Calculated properties

- C2Si3 (Imma), at 4.5 GPa: MEAM (force field) (remark: doubtful: it relaxed to a cell whose proportions differ from the given one's by over 8%) cell volume per atom 12.3 Å³ per atom
- hexagonal Zr6CrSb2 (P-62m, hexagonal), uniaxially strained by -0.5% along [1-100]: hybrid DFT (HSE06) cell volume per atom 21.3 Å³ per atom
- tetragonal Fr2NaLiSe2 (P-4m2, tetragonal): DFT (r2SCAN) cell volume per atom 32.8 Å³ per atom
- orthorhombic Y2Pt10Zn3Ga (Amm2, orthorhombic): PET-OMat-S (machine-learned potential) cell volume per atom 16.2 Å³ per atom
- rhombohedral NaFeO3 (R-3, rhombohedral): DFT (r2SCAN) cell volume per atom 10.9 Å³ per atom
- orthorhombic SiSe2 (Ibam, orthorhombic), at a pressure of 6 GPa: r2SCAN+D3(BJ) cell volume per atom 22.4 Å³ per atom; vs experimental value: SiSe2 (Ibam) at ambient pressure: volume 28.25 Å³/atom (diffraction)
- orthorhombic La3Pb4 (Immm, orthorhombic): DFT (r2SCAN) cell volume per atom 34.2 Å³ per atom
- hexagonal Hf4C2AsSe (P-6m2, hexagonal), -0.75% equibiaxial strain in (0001): DFT (PBEsol) cell volume per atom 15.4 Å³ per atom
- monoclinic GaB3NP3 (Pm, monoclinic): DFT (r2SCAN) cell volume per atom 12.0 Å³ per atom
- HfTiF6 (Fm-3m): SevenNet-l3i5 (machine-learned potential) cell volume per atom 17.6 Å³ per atom
- Na3Ba3As2Bi (P-62m), at 3 GPa: WC cell volume per atom 29.0 Å³ per atom
- monoclinic AuNCO (Pm, monoclinic): DFT (LDA) (remark: doubtful: it relaxed to a cell whose proportions differ from the given one's by over 8%) cell volume per atom 13.1 Å³ per atom
- Ti2CoMg (F-43m): DFT (PBEsol) cell volume per atom 14.8 Å³ per atom
- YGe2TaO8 (I-4m2): LAK cell volume per atom 12.1 Å³ per atom
- triclinic PBr2 (P-1, triclinic): r2SCAN+D3(BJ) cell volume per atom 31.0 Å³ per atom
- rhombohedral Mg2LaBiO6 (R3, rhombohedral), ordered R3 structure with 62% unlike-atom pairs: MACE-MPA-0 (machine-learned potential) cell volume per atom 13.4 Å³ per atom
- triclinic C24H22N2O4 (P-1, triclinic), at a pressure of 1.5 GPa: PET-OMat-S+D3(BJ) (machine-learned potential) cell volume per atom 8.1 Å³ per atom; vs experimental value: C24H22N2O4 (P-1) at ambient pressure: volume 9.49 Å³/atom (293 K, diffraction)
- Ce2GaAl4Si (Amm2): DFT (r2SCAN) cell volume per atom 19.8 Å³ per atom
- rhombohedral ZrTa3CrN5 (R3m, rhombohedral): DFT (r2SCAN) cell volume per atom 10.6 Å³ per atom
- trigonal Ga2Al2NAs3 (P3m1, trigonal): DFT (PBEsol) cell volume per atom 19.3 Å³ per atom
- Pt2MoTeSe5 (Cm): WC cell volume per atom 21.1 Å³ per atom
- tetragonal AgCuAl2Se4 (I-42m, tetragonal): r2SCAN+D4 cell volume per atom 22.8 Å³ per atom
- monoclinic TaWO5 (C2/c, monoclinic): PET-OMAD-S (machine-learned potential) (remark: doubtful: it relaxed to a cell whose proportions differ from the given one's by over 8%) cell volume per atom 12.1 Å³ per atom
- orthorhombic HfNb2Pd15Si3 (Cmmm, orthorhombic), uniaxially strained by +0.8% along [010]: DFT (r2SCAN) cell volume per atom 15.4 Å³ per atom
- triclinic C2H7N3O2 (P-1, triclinic), -2.4% equibiaxial strain in (010): HSE06+D3 cell volume per atom 7.6 Å³ per atom; vs experimental value: unstrained C2H7N3O2 (P-1): volume 7.98 Å³/atom (293 K, diffraction)
- monoclinic Mg2ZrGeN4 (P2/m, monoclinic): DFT (r2SCAN) cell volume per atom 10.6 Å³ per atom
- monoclinic GaBr2 (Cm, monoclinic): r2SCAN+rVV10 cell volume per atom 32.4 Å³ per atom
- triclinic GaB4As3PSb (P1, triclinic), at a pressure of 6 GPa: DFT (PBEsol) cell volume per atom 14.8 Å³ per atom
- orthorhombic NbV3Mo2Si2 (Pmm2, orthorhombic), uniaxially strained by +1% along [010]: DFT (PBEsol) cell volume per atom 13.9 Å³ per atom
- rhombohedral Ga4AlInN6 (R3, rhombohedral), +1% equibiaxial strain in (11-20): GFN1-xTB (tight binding) cell volume per atom 13.6 Å³ per atom
- hexagonal Zr12AlSi5C6 (P-62m, hexagonal): DFT (PBEsol) cell volume per atom 16.0 Å³ per atom
- tetragonal Mn4Co2GaSi (P-4m2, tetragonal): DFT (PBEsol) (remark: doubtful) cell volume per atom 11.0 Å³ per atom